First-principles data

With r²SCAN with spin–orbit coupling, we obtain for electrons as charge carriers in barium strontium aluminum arsenide Ba<sub>2</sub>SrAl<sub>2</sub>As<sub>4</sub> [C2/m] (remark: The undoped crystal's own electrons and holes change the coefficient by 10 μV/K or more up to 10¹⁸ per cm³ at 600 K and up to 10¹⁹ at 900 K, and the second set's often at heavier doping and lower temperature too. Those values hang on the gap, and on giving electrons and holes the same relaxation time. r2SCAN usually makes a gap too narrow. HSE06 gives these bands a gap of 0.76 eV) a maximum PF/τ at 300 K of 4.5 ×10¹⁰ W/(m K² s), a maximum PF/τ at 600 K of 15 ×10¹⁰ W/(m K² s) and a maximum PF/τ at 900 K of 27 ×10¹⁰ W/(m K² s).

Calculations on Se<sub>2</sub>Te<sub>4</sub>W<sub>3</sub> [P-6m2] with r²SCAN and r²SCAN+rVV10 yield a clamped-ion dielectric permittivity ε(∞) of 13.1, an ionic dielectric constant of 0.50, an optical refractive index of 3.61, a birefringence Δn of 1.539, a sub-gap reflectivity R of 0.321 and an electronic polarizability of 42.4 Å³ per formula unit.

Calculations on In 3d in InN<sub>4</sub>PZn<sub>2</sub> [Pmn2<sub>1</sub>] (reference: indium, in space group 139) with r2SCAN meta-GGA yield a core-level binding energy referenced to the VBM of 443.72 eV, a core-level binding energy shift of -0.18 eV, an initial-state component of the XPS chemical shift of -1.42 eV and a core-hole screening contribution to the binding energy shift of 1.24 eV.

With r2SCAN meta-GGA, we obtain for B<sub>4</sub>La<sub>5</sub>N<sub>9</sub> [Pbcm] (at a temperature of 600 K) a third- to second-order force ratio F<sub>3</sub>/F<sub>2</sub> in percent at classical thermal displacements of 19, a percent of heat-carrying phonon scattering due to four-phonon processes of 20 and a percent of lattice heat conduction due to interband phonon tunneling of 43.

With r²SCAN+U, we obtain for Mg2Co3O8 [P-1] (at 300 K) a third- to second-order force ratio F<sub>3</sub>/F<sub>2</sub> in percent at classical thermal displacements of 14, a percent of heat-carrying phonon scattering due to four-phonon processes of 5 and a percent of lattice heat conduction due to interband phonon tunneling of 2.

Calculations on AuF2 [Immm] with r²SCAN+rVV10 yield a formation energy from the elements of -0.92 eV/atom.

With r2SCAN meta-GGA, we obtain for the bismuth scandium oxide Bi<sub>3</sub>ScO<sub>6</sub> [R-3] a vibrational Helmholtz free energy at 50 K of 48 meV per atom, a vibrational Helmholtz free energy at 100 K of 44 meV per atom, a vibrational Helmholtz free energy at 200 K of 29 meV per atom, a vibrational Helmholtz free energy at 298 K of 5 meV per atom, a vibrational Helmholtz free energy at 600 K of -109 meV per atom and a vibrational Helmholtz free energy at 1000 K of -318 meV per atom.

With r2SCAN meta-GGA, we obtain for AsNiSe [P2<sub>1</sub>3] an average volume per atom of 16.6 Å3/atom. As measured, AsNiSe (P213) has a volume of 16.66 Å³/atom (diffraction).

Calculations on the strontium chromium nitride Sr<sub>3</sub>CrN<sub>3</sub> [P6<sub>3</sub>/m] with HSE06 with spin–orbit coupling yield an intrinsic carrier concentration at 300 K of 1.8e+20 cm^-3, an intrinsic carrier concentration at 600 K of 2.3e+20 cm^-3 and an intrinsic carrier concentration at 900 K of 3e+20 cm^-3.

With r2SCAN meta-GGA, we obtain for magnesium germanium phosphide [I-42d] (at a temperature of 600 K) a lattice thermal conductivity (k<sub>L</sub>) of 11 W/(m·K), a k<sub>L</sub> (no isotope scattering) of 11 W/(m·K), a lattice thermal conductivity κ<sub>L</sub> for 100 nm grains of 5.9 W/(m·K), a lattice thermal diffusivity (D<sub>lat</sub>) of 5.9 mm²/s, a heat capacity at constant volume (C<sub>v</sub>) of 1.81 MJ/(m³ K) and a heat-capacity-weighted relative anharmonic linewidth (% of phonon frequency) of 1.6.

Calculations on CFTSe [I-42m] with r2SCAN meta-GGA yield a dω_max/dP of 6.5 cm-1/GPa, a Grüneisen parameter of the highest-frequency mode of 1.73, a smallest Gruneisen parameter of phonon modes at 50 cm-1 and above of -1.5 and a modulus of volume elasticity of 64 GPa.

With r2SCAN meta-GGA, we obtain for the sodium palladium oxide Na<sub>2</sub>Pd<sub>3</sub>O<sub>4</sub> [Immm] an average phonon frequency of the Na atoms of 209 1/cm, an average phonon frequency of the Pd atoms of 198 1/cm and an average phonon frequency of the O atoms of 452 1/cm.